Q: What does hybrid DFT (HSE06) give for a two-dimensional (2D) nanosheet of tetragonal ZnPbO2 (P4mm) (4 ML)?
A: The calculated VBM–CBM gap is 0.84 eV.

Q: What does DFT (LDA) give for monoclinic GeSi2N4 (P21/m)?
A: The calculated VBM–CBM gap is 3.66 eV.

Q: What does PET-MAD-S 1.6+D3(BJ) (machine-learned potential) give for a (110) slab of tetragonal ordered Cs0.5K0.5F (P4/mmm) (11.4 Å thick film)?
A: The γ_surf is 0.15 J/m^2.

When ZnKF3 (Pm-3m) is measured, the volume is 13.29 Å³/atom (diffraction).
Q: What does DFT (LDA) give for cubic perovskite ZnKF3?
A: The volume is 12.7 Å^3/atom.

Task: estimate the DFT-PBE result for a neutral Sr vacancy in Sr2BN2Br (R-3m) (24-atom cell).
Answer: net spin magnetization integrated over the cell 2 Bohr magnetons and maximum spin magnetic moment on a single atom 0.527 Bohr magnetons

Task: estimate the DFT-PBE result for the (11-20) surface of TaInSe2 (P-6m2) (5.1 Å film) (remark: doubtful: it includes the strain energy of another functional's geometry).
Answer: γ_surf 0.79 J/m^2

Task: estimate the DFT-PBEsol result for the (11-20) surface of PtAu (P-6m2) (7.0 Å film).
Answer: mean nearest-neighbor separation 2.654 Å, film thickness t from the outermost nuclear positions 5.619 Å and min. internuclear distance 2.556 Å

Experiment gives MgO (Fm-3m) an ionisation energy of 6.7 eV (MIES).
Task: estimate the PW91 result for a (001) slab of B1 MgO (10.5 Å thick film).
Answer: ionisation energy 5.22 eV

Q: What does DFT-PBE give for delafossite PdCoO2 (R-3m) (remark: doubtful)?
A: The density of states N(E) averaged over approximately EF ± 0.2 eV is 0.237 states/eV per atom.

Experiment gives InGaO3 (P63/mmc) a volume of 11.42 Å³/atom (diffraction).
Q: What does DFT-PBE give for InGaO3 (R3c)?
A: The volume is 11.5 Å^3/atom.

Task: estimate the PET-OMAD-S (machine-learned potential) result for a (11-20) slab of trigonal AlIn2Sb2As (P3m1) (6.6 Å thick film).
Answer: γ_surf 0.51 J/m^2

Q: What does DFT (r2SCAN) give for MnBi2Te4 (R-3m)?
A: The net magnetization is 0.71 μ_B/atom.